Calculated properties

[DFT (PBEsol)] Cs2AgSbCl6 (P4/mmm), P4/mmm order with 33% unlike pairs: volume per atom = 30.2 Å3/atom [experiment: Cs2AgSbCl6 (Fm-3m): volume 30.32 Å³/atom (213 K, diffraction)]
[HSE06@PBE] CsLiTa₂O₆ (Fm3̄m, cubic): calculated smallest valence-to-conduction band gap at the same k-point = 3.902 eV